First-principles data

We ran SevenNet-0 (machine-learned potential) on Cu3Ga2AlO6 (C2/m, #12) and found that its shear modulus (Hill average) is 53.62 GPa, its Young's modulus (Hill average) is 144.4 GPa, its Poisson's ratio (Hill average) is 0.347, its longitudinal speed of sound in a polycrystal is 6.329 km/s, its transverse speed of sound in a polycrystal is 3.063 km/s and its elastic Debye temperature is 461.2 K.
When Mg2HfSiO6 (R3, #146) is calculated with MACE-MPA-0 (machine-learned potential), the lowest optical phonon at the zone centre (negative if imaginary) is 167.0 cm⁻¹.
In the lab, Co3Pt (Pm-3m) at ambient pressure shows a = 3.664 Å. We ran DFT-PBEsol on L12 Co3Pt (at 20 GPa) and found that its lattice constant a is 3.520 Å, its density is 14.16 g/cm³, its mean distance to the nearest neighbour is 2.489 Å, its shortest distance from Pt to its first shell of neighbours is 2.489 Å, its longest distance from Pt to its first shell of neighbours is 2.489 Å and its change in volume is -6.858 %.
When YTaAg3Ga3 (P-4m2, #115) (+1% biaxial strain in the (110) plane) is calculated with PET-OMAD-S (machine-learned potential), the volume is 18 Å³/atom.
We ran CHGNet 0.3.0 (machine-learned potential) on an atomically thin sheet of molybdenum diselenide (MoSe2) (-0.5% biaxial strain in its plane) (remark: without LO-TO splitting) and found that its highest zone-center phonon frequency is 297 cm-1.
We ran PET-OMAD-S+D3(BJ) (machine-learned potential) on CdZnSc4O8 (F-43m) (+3% shear strain between [110] and [001]) and found that its energy relative to the unstrained cell is 2.586 meV/atom and its shear stress is 2.282 GPa.
When ScCu3Al2O6 (C2/m) is calculated with DFT-PBE, the mean electron effective mass is 0.68 m_e.
When Zn2SSe (P3m1) (-4.5% biaxial strain in the (0001) plane) is calculated with PBE+D3, the mean electron effective mass is 0.14 m_e.
When an atomically thin sheet of BiSbSe2Te is calculated with DFT-PBEsol, the lattice constant a is 4.135 Å, the mean distance to the nearest neighbour is 2.885 Å, the height between the outermost atoms is 7.186 Å, the shortest distance from Te to its first shell of neighbours is 3.127 Å and the longest distance from Te to its first shell of neighbours is 3.212 Å.
When KNaH2O2 (Pm, #6) is calculated with DFT-PBEsol (remark: doubtful), the hole mass (harmonic mean over directions) is 1.596 m_e.
When FeCoPt2 (F-43m) is calculated with EAM (force field) (remark: without LO-TO splitting), the highest zone-center phonon frequency is 251 cm-1.
We ran DFT-PBE on LiC (Immm, #71) (-1% biaxial strain in the (001) plane) and found that its lowest optical phonon at the zone centre (negative if imaginary) is 282.9 cm⁻¹.